Simulation summary

| Formula | Space group | System | lab value | Functional | Result |
|---|---|---|---|---|---|
| AlMn8NbHf2 | P3m1 | - | - | r2SCAN | lattice constant a 4.794 Å; lattice constant c 8.100 Å |
| Na2Ga2GeS6 | Fdd2 | - | a = 12.405, b = 22.73, c = 7.274 Å (single crystal, 293 K, single-crystal X-ray diffraction, on the paper's own axes) | HSE06 | lattice constant a 12.57 Å; lattice constant b 22.79 Å; lattice constant c 7.416 Å |
| triclinic NbBiO4 | - | Sb substituting for Bi (6-fold site), 1 in 4 | - | HSE06 | lattice constant a 5.520 Å; lattice constant b 7.652 Å; lattice constant c 8.077 Å; mean distance from the doped site to its 6 nearest neighbours 2.409 Å; change in volume per atom 0.725 % |
| AlCsTe3 | P2_1/c | Rb substituting for Cs, 1 in 8 | - | HSE06 | lattice constant a 8.361 Å; lattice constant b 14.08 Å; lattice constant c 7.410 Å; mean distance from the doped site to its 9 nearest neighbours 4.076 Å; change in volume per atom -0.084 % |
| tetragonal TiPbO3 | P4mm | - | a = 3.902, c = 4.143 Å (tetragonal perovskite), density = 7.9 g/cm³ (single crystal) | r2SCAN | lattice constant a 3.869 Å; lattice constant c 4.355 Å; density 7.722 g/cm³; mean distance to the nearest neighbour 1.995 Å; mean distance from Pb to its 8 nearest neighbours 2.650 Å |
| Ga7N3As4 | R3 | O substituting for N, 1 in 6 | - | r2SCAN | lattice constant a 9.606 Å; lattice constant c 9.085 Å; change in volume per atom 1.543 % |
| NbTe4 | C2/c | Ge substituting for Nb, 1 in 6 | - | PBEsol | lattice constant a 9.206 Å; lattice constant b 9.203 Å; lattice constant c 6.872 Å; mean distance from the doped site to its 8 nearest neighbours 3.027 Å; change in volume per atom 1.573 % |
| SnGeSi10 | P3m1 | As substituting for Si (site 9 of 10), 1 in 40 | - | r2SCAN | lattice constant a 3.932 Å; lattice constant c 19.25 Å; mean distance from the doped site to its 4 nearest neighbours 2.483 Å; change in volume per atom 0.230 % |